PBEsol+DMFT gives NbW₇ (P4/mmm) a largest screened d-shell local moment in the paramagnetic phase of 0.000 μ_B, a max. d-shell μ_inst of 1.693 μ_B and a quasiparticle mass renormalisation of 1.009. r2SCAN gives AgTi₂Zr (P4/mmm) an electrical resistivity at 300 K of 46.5 micro-ohm cm. PBEsol gives Hf₂Pt₉Ti (P3̄m1) (-2.25% biaxial strain parallel to (0001), zero out-of-plane strain) an electronic density of states near the Fermi level (within about 0.4 eV) of 0.422 states/eV per atom, an E_strained − E_unstrained of 33.02 meV/atom and an average in-plane stress (tensile positive) of -16.18 GPa. HSE06 predicts that Ta4Nb2C3 (P3m1) has a calculated energy band gap of 0.00 eV. PBEsol predicts that CsKRb₂S₂ (P4̄m2) (under uniaxial strain of +1.2% in the [100] direction) has a static k value of 6.7. LAK predicts that TiMo3Se2Te6 (P3m1) (+2% uniaxial strain along [1-100], other dimensions held) has an electronic density of states near the Fermi level (within about 0.4 eV) of 0.225 states/eV per atom. r2SCAN gives SiTa₂ (I4/mcm) (under uniaxial strain of +1.2% in the [100] direction) a lattice constant c of 5.030 Å, a density of 13.42 g/cm³, a mean distance to the closest neighbouring atom of 2.595 Å, a minimum first-shell distance around Si of 2.515 Å, a distance from silicon to the furthest atom in its first coordination sphere of 2.638 Å and a mean transverse normal strain of -0.375 %. Experiment gives unstrained SiTa2 (Al2Cu type, tetragonal, I4/mcm) a = 6.157, c = 5.039 Å. Experiment gives unstrained SiTa2 (tetragonal, I4/mcm) a density of 13.54 g/cm³ (theoretical density). HSE06 predicts that Au₄CaLaPd₆ (Immm) has a calculated energy band gap of 0.00 eV. PBEsol gives CrPt₄V (Pmmm) an electronic density of states near the Fermi level (within about 0.2 eV) of 0.766 states/eV per atom, a spin polarisation near the Fermi level of 10.38 %, a Hill-averaged shear modulus G_H of 136.6 GPa, a Young's modulus (Voigt–Reuss–Hill average) of 349.8 GPa, a largest single-site spin moment (m_max) of 0.927 μ_B and a Poisson's ratio ν_H in the Hill approximation of 0.281. rVV10 predicts that GeS₂Se₂Ti (P3m1) has an electronic density of states near the Fermi level (within about 0.4 eV) of 0.331 states/eV per atom, a Hill-averaged shear modulus G_H of 17.61 GPa, a Young's modulus (Voigt–Reuss–Hill average) of 45.81 GPa, an elastic stiffness c11 of 111.1 GPa, an elastic stiffness c12 of 39.91 GPa and an elastic stiffness c13 of 16.14 GPa. r2SCAN predicts that NiSiZr (Pnma) has a density of 6.634 g/cm³, a mean distance to the closest neighbouring atom of 2.470 Å, an a-axis length of 6.468 Å, a b of 3.801 Å, a lattice constant c of 7.250 Å and an average nearest-neighbor distance at the 4-coordinate Ni site of 2.401 Å. In experiments on NiSiZr (Pnma), a = 6.47, b = 3.815, c = 7.263 Å (quoted from experiment, on the paper's own axes). HSE06 gives Cl₃Cs₂FH₂ (Fmm2) (under uniaxial strain of -2.4% in the [100] direction) a calculated energy band gap of 6.22 eV. r2SCAN gives BaMgO₈S₂ (P3̄m1) (remark: doubtful) a hole effective mass m_h* harmonically averaged over directions of 2.228 m0. rVV10 predicts that TiNb3S5Se3 (P3m1) has an electronic density of states near the Fermi level (within about 0.4 eV) of 0.526 states/eV per atom, a Hill-averaged shear modulus G_H of 22.60 GPa, a Young's modulus (Voigt–Reuss–Hill average) of 57.83 GPa, an elastic stiffness c11 of 128.6 GPa, an elastic stiffness c12 of 31.42 GPa and an elastic stiffness c13 of 15.08 GPa. HSE06 gives BMg₃N₃ (P4/mmm) ([001] axis strained by +2%, remaining dimensions unchanged) a calculated energy band gap of 1.43 eV. PBEsol+DMFT gives CuAl2-type BFe₂ a largest screened d-shell local moment in the paramagnetic phase of 1.050 μ_B, a max. d-shell μ_inst of 2.020 μ_B and a quasiparticle mass renormalisation of 2.426. PBEsol gives PdCu4Sn (F-43m) an electrical resistivity at 300 K of 18.8 micro-ohm cm. HSE06 gives SrCu2O2 (I41/amd) (+1% biaxial strain in the (001) plane) a calculated direct gap E_g,dir of 3.284 eV. As measured, unstrained SrCu2O2 (I41/amd) has a band gap of 3.3 eV. r2SCAN predicts that Al2RuPd (Fm-3m) has a density of 8.022 g/cm³, a mean distance to the closest neighbouring atom of 2.600 Å, an a-axis length of 6.004 Å and an average nearest-neighbor distance at the 8-coordinate Al site of 2.600 Å. RPA@r2SCAN predicts that CuRuSnZn (F4̄3m) has a formation energy of -0.02 eV per atom. SCAN predicts that Al₅NiSc₃ (P6̄2m) has an atomic volume of 17.5 Å^3/atom. GW (G0W0 from PBE) predicts that rock-salt MgSe (Fm3̄m) ([110]–[001] shear strain: +3.6%) has a calculated direct gap E_g,dir of 3.661 eV. Measurements on unstrained MgSe (zinc blende, F-43m) find a band gap of 4.05 eV (300 K). PET-MAD-S 1.6 (machine-learned potential) gives FeNaS₃ (R3̄) (under biaxial strain of +2% in the (0001) plane) (remark: doubtful: it relaxed to a cell whose proportions differ from the given one's by over 8%) an E_strained − E_unstrained of 4.108 meV/atom and an average in-plane stress (tensile positive) of 1.821 GPa. rVV10 predicts that In₄SSe₃ (R3m) (external pressure of 0.5 GPa) has an atomic volume of 29.3 Å^3/atom. MACE-MPA-0+D3(BJ) (machine-learned potential) gives SrCaSb (I4/mmm) a bulk elastic modulus of 35 GPa. LDA (VWN) predicts that Nd2AuZnSi2 (P-6m2) (at 6 GPa) has an electronic density of states near the Fermi level (within about 0.2 eV) of 4.036 states/eV per atom, a spin polarisation near the Fermi level of 94.05 % and a largest single-site spin moment (m_max) of 3.248 μ_B. r2SCAN predicts that MnRu₂V (P4/mmm) has a formation energy of -0.29 eV per atom. PBEsol gives Ag₂O₂Sr (I4₁/amd) an atomic volume of 16.4 Å^3/atom. PET-OMat-S (machine-learned potential) gives AlGaSb₂ (R3m) an average lattice thermal conductivity at 300 K of 28.07 W/m·K, a lattice thermal conductivity perpendicular to the c axis at 300 K of 28.72 W/m·K, a lattice thermal conductivity κ_L along c at 300 K of 26.78 W/m·K and a κ_l,avg (300 K, no isotope scattering) of 28.51 W/m·K. rev-vdW-DF2 predicts that Ga₂MgSeTe₃ (P1) has a hole effective mass m_h* harmonically averaged over directions of 0.311 m0. MACE-MPA-0+D3(BJ) (machine-learned potential) gives BiLu₂O₆Y (R3) a bulk elastic modulus of 140 GPa. PET-OMAD-S (machine-learned potential) gives Cd₂S₂Se₂Ti (Fmm2) a bulk elastic modulus of 23 GPa.